With SG4, we obtain for GaInSSe (P6₃mc) (+0.75% shear strain between [1-100] and [0001]) a calculated band gap of 0.77 eV.

Calculations on BaLaPd2Sb2 (P-3m1) with GGA-PBEsol (remark: without LO-TO splitting) yield an ω_max(Γ) of 191 cm-1.

Calculations on Ba2Se3 (I41md) with GGA-PBEsol yield a calculated smallest valence-to-conduction band gap at the same k-point of 0.592 eV.

Calculations on NiAu₅ (P4/mmm) with r²SCAN yield a wavenumber of the lowest-lying optical phonon at the Brillouin zone centre (negative if imaginary) of 40.86 cm-1.

Calculations on WPbRaO₆ (P312) with GGA-PBEsol yield a calculated band gap of 1.25 eV.

Calculations on rock-salt PbSe (Fm-3m) (-1% biaxial strain in the (110) plane) with rVV10 yield a volume per atom of 30.0 Å3/atom. As measured, unstrained PbSe (Fm-3m) has a volume of 28.45 Å³/atom (120 K, diffraction).

Calculations on ScMgTlCl₆ (P312) with LDA (remark: doubtful) yield a CBM effective mass of 1.87 m_0.

With HSE12s, we obtain for GaZn₂SrSi (I4mm) (+2.4% uniaxial strain along [100]) a volume per atom of 20.4 Å3/atom.

With HSE, we obtain for Li₄Au (I4/mmm) a volume per atom of 17.4 Å3/atom.

With PET-OMat-S (machine-learned potential), we obtain for CdBeSe₂ (Cm) (-0.75% biaxial strain in the (010) plane) a strain energy of 0.895 meV per atom and a mean in-plane stress (negative in compression) of -0.853 GPa.

With OFR2, we obtain for PtZnTiMg (F4̄3m) a formation enthalpy of -0.59 eV atom⁻¹.

With HSE, we obtain for alpha-titanium (+4.5% shear strain between [11-20] and [1-100]) (remark: without LO-TO splitting) an ω_max(Γ) of 183 cm-1.